First-principles data

| crystal | symmetry | system | measured | method | remark | result |
|---|---|---|---|---|---|---|
| Pb4Zr2Sb2O13 | Imm2 | at 3 GPa | - | HSE06@PBE | - | computed electronic band gap 2.52 eV |
| MoRe2Te8W | Pm | at 1.5 GPa | - | PBE+D3(BJ) | - | V/N 23.7 A^3/atom |
| beta-N4Si3 | - | - | N4Si3 (γ, spinel, Fd-3m): band gap 5.05 eV | WC | - | computed minimum direct band gap 4.405 eV |
| Au4Zn | R-3m | +2.4% biaxial strain in the (0001) plane | - | DFT-PBE | - | half-trace of the in-plane stress tensor (compression negative) 1.877 GPa |
| rock-salt SrTe | - | -2.4% uniaxial strain along [001] | - | DFT-PBE | without LO-TO splitting | highest phonon wavenumber at q = 0 (without LO–TO splitting) 133 cm^-1 |
| KCrAs2S7 | C2 | +2.4% biaxial strain in the (001) plane | - | DFT-PBE | - | net magnetic moment μ 0.27 μ_B/atom |
| GeSi6Sn | R3m | - | - | GFN1-xTB (tight binding) | - | V/N 23.2 A^3/atom |
| As2Ge2Te5 | P3m1 | - | - | rVV10 | - | V/N 29.2 A^3/atom |
| Cu2InO4Sc | C2/m | +1.5% uniaxial strain along [001], other dimensions held | - | DFT-r2SCAN | - | electron effective mass 0.54 m0 |
| wurtzite GeSi | P6_3mc | -2.4% uniaxial strain along [0001] | Si0.5Ge0.5 (alloy, amorphous): optical gap 1.45 eV (film, hydrogenated a-Si,Ge:H, about 50 at.% Ge, glow discharge, Tauc plot) | GW (G₀W₀@PBE) | - | computed electronic band gap 0.54 eV |
| Hg4SeTe3 | P3m1 | - | - | SCAN | - | V/N 33.0 A^3/atom |
| Ba2HfO6Pb | P4/mmm | -0.75% biaxial strain in the (001) plane | - | SCAN | doubtful | hole effective mass mh* harmonically averaged over directions 0.811 m0 |
| purple plague (Al2Au) | Fm-3m | at 4 GPa | Al2Au (Fm-3m) at ambient pressure: volume 18.00 Å³/atom (diffraction) | DFT-PBEsol | - | V/N 17.4 A^3/atom |
| NaSn2As2 | R-3m | +2.4% uniaxial strain along [1-100] | unstrained NaSn2As2 (R-3m): volume 25.55 Å³/atom (diffraction) | DFT-PBEsol | - | V/N 25.6 A^3/atom |
| C5GePb5Sn | Cm | +1% biaxial strain in the (001) plane | - | PET-OMAD-S (machine-learned potential) | - | energy relative to the unstrained structure 2.090 meV per atom; half-trace of the in-plane stress tensor (compression negative) 1.682 GPa |
| MoSi6W2 | C2/m | -1.5% uniaxial strain along [100] | - | PET-OMat-S (machine-learned potential) | - | V/N 13.5 A^3/atom |
| Ag3Se2Tl | C2/m | -1.6% biaxial strain in the (001) plane | - | PET-OMAD-S (machine-learned potential) | - | energy relative to the unstrained structure 2.084 meV per atom; half-trace of the in-plane stress tensor (compression negative) -0.902 GPa |
| AlGa2InS6 | Cm | +0.75% uniaxial strain along [010] | - | DFT-PBEsol | - | a-axis lattice constant 15.61 Å; length of lattice vector b 3.706 Å; cell length c 7.072 Å; density 3.931 g/cc; avg. NN distance rNN 2.320 Å; minimum first-shell distance around Al 2.381 Å |
| B2 AlRh | - | - | - | DFT (LDA) | - | average DOS within approximately ±0.2 eV of the Fermi level 0.260 states/eV per atom; mean Fermi speed 5.840 10⁵ m/s; isotropic shear modulus μ (Hill approximation) 103.7 GPa; Young's modulus (Voigt–Reuss–Hill average) 270.0 GPa; elastic modulus C11 332.8 GPa; elastic modulus C12 173.9 GPa |
| N4Ti2VZr | C2/m | - | - | DFT-r2SCAN | - | density 6.014 g/cc; avg. NN distance rNN 2.088 Å; a-axis lattice constant 10.14 Å; length of lattice vector b 3.075 Å; cell length c 5.288 Å; angle between the a and c axes of the conventional cell 99.96 degrees |
| In2Se2SnTe2 | - | two-dimensional crystal | - | DFT (LDA) | - | average DOS within approximately ±0.2 eV of the Fermi level 0.328 states/eV per atom |
| N6Nb2Ta2TiW | P-6 | - | - | DFT (LDA) | doubtful: it includes the strain energy of another functional's geometry | formation energy -1.43 eV per atom |
| In2TeSe | R3m | at 8 GPa | - | r²SCAN+rVV10 | - | V/N 27.3 A^3/atom |
| Mo2Se3Te | P-3m1 | - | - | PBE+D3(BJ) | - | formation energy -0.57 eV per atom |